Calculated properties

Q: What does evGW@r²SCAN give for PbS₂Sn in Amm2 (ε_biax = +1% in the (001) plane)?
A: The calculated band gap is 1.04 eV.
In the lab, unstrained PbS2Sn (Pnma) shows an optical gap of 1.05 eV.

Task: estimate the r2SCAN meta-GGA result for CaP₄TiY₂ in P2/m.
Answer: calculated band gap 0.00 eV

Q: What does HSE06 hybrid DFT give for AsOS₂Sc₃ in C2/m?
A: The calculated band gap is 0.62 eV.

Q: What does GLLB-SC give for Rb2TeCl4Br2 in I4/mmm (-0.8% uniaxial strain along [110])?
A: The calculated band gap is 3.64 eV.

Task: estimate the GGA-PBEsol result for Au2PSe in R-3m.
Answer: calculated band gap 0.00 eV

Q: What does r2SCAN meta-GGA give for AgNi₂Ru₄ in Imm2?
A: The calculated band gap is 0.00 eV.

Q: What does r2SCAN meta-GGA give for stannite-type CdCu₂GeTe₄?
A: The calculated band gap is 0.15 eV.

Task: estimate the HSE06 hybrid DFT result for cubic perovskite O₃SrTi.
Answer: calculated band gap 3.33 eV
Experiment gives it a band gap of 3.2 eV (powder, photoelectrochemical photocurrent spectrum).

Q: What does HSE06 hybrid DFT give for F₆Rb₃Sb in R3?
A: The calculated band gap is 5.71 eV.

Q: What does GGA-PBEsol give for Co₂MoRu in I4/mmm?
A: The calculated band gap is 0.00 eV.

Task: estimate the WC result for O₈Ta₃Ti in I4̄2m.
Answer: calculated band gap 0.00 eV

Task: estimate the HSE06 hybrid DFT result for BaLaMn₂S₅ in P4/mmm (pressurized to 4 GPa).
Answer: calculated band gap 0.00 eV

Q: What does GW (G₀W₀@HSE06) give for Ba₂O₃Zn in Immm (uniaxial ε_[100] = +2%, ε⊥ = 0)?
A: The calculated band gap is 2.31 eV.

Q: What does HISS+SOC give for Zr3TiC2Ga2 in P3m1?
A: The calculated band gap is 0.00 eV.

Task: estimate the HSE06 hybrid DFT result for Ni₂SbY in P6₃/mmc.
Answer: calculated band gap 0.00 eV

Q: What does vdW-DF3-opt1 give for Ca₂Rh₃Ti in R3̄m?
A: The calculated band gap is 0.00 eV.

Q: What does GGA-PBEsol give for Al₆Cu₃Pt in P3m1 (ε_biax = +2.4% in the (0001) plane)?
A: The calculated band gap is 0.00 eV.

Q: What does HSE06 hybrid DFT give for Tl2SiS3 in C2/m?
A: The calculated band gap is 2.81 eV.
When Tl2SiS3 (P-1) is measured, the band gap is 2.6 eV.

Q: What does GGA-PBEsol give for CuLa₃PbS₇ in P6₃?
A: The calculated band gap is 0.73 eV.

Task: estimate the r2SCAN meta-GGA result for IrMgSn₂ in Cmcm (-1.5% [001] uniaxial strain).
Answer: calculated band gap 0.00 eV

Q: What does mBJ give for ordered Sc₀.₂₅In₀.₂₅Al₀.₅N in Cmmm (pressurized to 6 GPa)?
A: The calculated band gap is 3.16 eV.

Q: What does DD-RSH-CAM give for At₆K₂Te in I4/m?
A: The calculated band gap is 1.96 eV.

Q: What does HSE06 hybrid DFT give for IrLaPtSi₂ in P4/nmm?
A: The calculated band gap is 0.00 eV.

Task: estimate the WC result for Cd6S2SeTe3 in P3m1.
Answer: calculated band gap 0.00 eV

Q: What does vdW-DF-cx give for Sn7STe6 in C2/m?
A: The calculated band gap is 0.00 eV.

Q: What does HSE06 hybrid DFT give for BaCeGe₂ in Cmcm?
A: The calculated band gap is 0.00 eV.

Task: estimate the HSE06 hybrid DFT result for Cs3AlF6 in I4/m.
Answer: calculated band gap 8.39 eV

Q: What does N12 give for Ag2SbAsSe4 in Imma?
A: The calculated band gap is 0.00 eV.

Task: estimate the MN15 result for Ba₂CuInO₃S in P4/nmm.
Answer: calculated band gap 3.37 eV

Q: What does PBEsol+D3(BJ) give for Bi-IV in Cmce (-1% [010] uniaxial strain)?
A: The calculated band gap is 0.00 eV.
Experiment gives Bi (phase not stated) a band gap of 0.8 eV (monolayer, planar honeycomb bonded to SiC(0001), topologically nontrivial gap).

Q: What does GGA-PBEsol give for ordered PbZnSe₀.₅Te₁.₅ in P4̄m2 (pressurized to 1.5 GPa)?
A: The calculated band gap is 0.00 eV.

Q: What does HSE06 hybrid DFT give for TaTi3V6W2 in R-3m (R-3m order with 50% unlike pairs)?
A: The calculated band gap is 0.00 eV.